Simulation summary

compound	symmetry	system	method	remark	result	observed
ZrTa2C	No. 12	-	vdW-DF-cx	-	density of states within about 0.4 eV of the Fermi level 0.539 states/eV per atom	-
ScHfAu2	Fm-3m	-	vdW-DF3-opt2	-	formation energy -0.63 eV/atom	-
Al2Rh	No. 47	-	rev-vdW-DF2	-	density of states within about 0.2 eV of the Fermi level 0.298 states/eV per atom	-
BaRaPd2O6	No. 156	-	r2SCAN meta-GGA	-	density 7.213 g/cm³; mean distance to the nearest neighbour 2.175 Å; lattice constant a 5.793 Å; lattice constant c 5.324 Å; mean distance from the Ba site to its 3 nearest neighbours 2.803 Å	-
Si3C	No. 115	ε_biax = -0.8% in the (001) plane	DFT (PBEsol)	-	resistivity times mean free path, ρλ (in the basal plane) 31.05 10⁻¹⁶ Ω m²; energy relative to the unstrained cell 1.157 meV/atom; mean in-plane stress, positive in tension -1.446 GPa	-
CaMgAu2Si	No. 119	-	MACE-MPA-0 (machine-learned potential)	-	lowest optical phonon at the zone centre (negative if imaginary) 50.78 cm⁻¹	-
Ga2Te5 (digallium pentatelluride)	No. 12	-	HSE06+D3(BJ)	-	calculated band gap 0.54 eV	Ga2Te5 (I4/m): smallest direct gap = 1.36 eV (film, optical absorption corrected for scattering)
Ba2CuO2F	No. 166	-	r2SCAN+rVV10	-	calculated smallest direct gap 2.486 eV	-
NaInZrSe3	No. 11	-	r2SCAN meta-GGA	without LO-TO splitting	highest zone-center phonon 231 cm-1	-
Ti2RhPtGa2	No. 187	-	DFT-LDA	-	density of states within about 0.2 eV of the Fermi level 0.521 states/eV per atom	-
B2NP	No. 115	ε_biax = +1.6% in the (001) plane	PET-OMat-S (machine-learned potential)	-	energy relative to the unstrained cell 6.849 meV/atom; mean in-plane stress, positive in tension 7.750 GPa	-
Z-phase TaCrN	No. 129	(100) in-plane biaxial strain of +1%, no out-of-plane cell relaxation	HISS	-	calculated band gap 0.00 eV	-
Y3ScCu4	No. 123	-	DFT (PBEsol)	-	bulk modulus 82 GPa	-
AlBAs2	No. 160	-	PBEsol on HSE06 bands+SOC	doubtful	hole mobility at 300 K (mean over directions) 705.8 cm²/(V s); hole mobility at 300 K (in the basal plane) 949.3 cm²/(V s); hole mobility at 300 K (along c) 218.9 cm²/(V s); hole mobility at 300 K (along the stress) 949.3 cm²/(V s); hole mobility at 300 K (across the stress, on average) 584.1 cm²/(V s)	-
zircon-type scandium orthovanadate	No. 141	at 4 GPa	HSE06 hybrid DFT	-	change in volume -2.293 %	-
Ba3Zr2SnO9	No. 164	-	DFT (PBEsol)	-	shear modulus (Hill average) 95.70 GPa; Young's modulus (Hill average) 239.4 GPa; elastic constant C11 284.5 GPa; elastic constant C12 94.81 GPa; elastic constant C13 101.6 GPa	-